First-principles data

Calculations on tetragonal aluminum monoxide (I4/mmm, tetragonal) with HSE06 hybrid DFT yield a maximum phonon frequency at Γ (simulation cell) of 746.9 cm^-1.
Calculations on TaNbP2 (Pmm2) (-1.5% biaxial strain in the (010) plane) with r2SCAN meta-GGA yield an a-axis length of 3.281 angstrom, a lattice parameter b of 3.372 angstrom, a c-axis lattice parameter of 11.26 angstrom, a density of 8.954 g/cm3, an average distance from each atom to its closest neighbor of 2.515 angstrom and a distance from tantalum to the closest atom in its first coordination shell of 2.502 angstrom.
Calculations on cubic CdLaYAl (F-43m, cubic) (on the lattice of MgLaYAl) with r2SCAN-L yield a calculated VBM–CBM gap of 0.00 eV.
Calculations on rhombohedral Mo2Ti3Mn (R-3m, rhombohedral) with r2SCAN meta-GGA (remark: without LO-TO splitting) yield a highest optical phonon frequency at Γ of 417 cm^-1.
Experimentally, unstrained AgGaS2 (I-42d) has a volume of 21.30 Å³/atom (diffraction). With r2SCAN meta-GGA, we obtain for tetragonal silver gallium sulfide (-3% biaxial strain in the (001) plane) a V/N of 21.1 A^3/atom.
Calculations on rhombohedral Cu2AgB (R3m, rhombohedral) (on the lattice of Pd2AgB) with GGA-PBEsol yield an average DOS within approximately ±0.2 eV of the Fermi level of 0.345 states/eV per atom, an average band velocity magnitude at EF of 6.547 10⁵ m/s, a free-carrier plasma energy averaged over all directions of 6.296 eV, an unscreened plasma energy in the basal plane of 6.365 eV, an intraband plasma energy for polarisation parallel to the c axis of 6.155 eV and a product of resistivity and electron mean free path, averaged over directions of 10.35 10⁻¹⁶ Ω m².
Calculations on orthorhombic AuBiOTe (Cmme, orthorhombic) (at 3 GPa) with PET-MAD-S 1.6 (machine-learned potential) yield a V/N of 21.1 A^3/atom.
Measurements on unstrained PtAl2 (Fm-3m) find a volume of 17.20 Å³/atom (diffraction). With DFT-LDA, we obtain for CaF2-type platinum dialuminide (-1.2% uniaxial strain along [001]) a V/N of 16.8 A^3/atom.
Calculations on trigonal GaAlPN (P3m1, trigonal) with GGA-PBEsol yield a C44 of 48.53 GPa, a Hill-averaged Poisson ratio of 0.299, a HV (empirical estimate) of 7.729 GPa, an aggregate compressional wave velocity VP of 6.837 km s⁻¹, a polycrystalline shear wave velocity of 3.664 km s⁻¹ and a Debye characteristic temperature from elastic data of 489.4 K.
Experiment gives Ca3NBi (Pm-3m) at ambient pressure a volume of 23.36 Å³/atom (diffraction). With GGA-PBEsol, we obtain for cubic antiperovskite Ca3NBi (at 0.5 GPa) a V/N of 22.5 A^3/atom.
In experiments on PdSe2 (orthorhombic, Pbca), the band gap is 0.4 eV (polycrystal, thermal gap, p-type). With HSE06 hybrid DFT, we obtain for cubic palladium diselenide (Pa-3, cubic) (at 16 GPa) a calculated VBM–CBM gap of 0.00 eV.
With MS-B86bl, we obtain for tetragonal Rh3Al5 (P4mm, tetragonal) an enthalpy of formation of -0.55 eV/atom.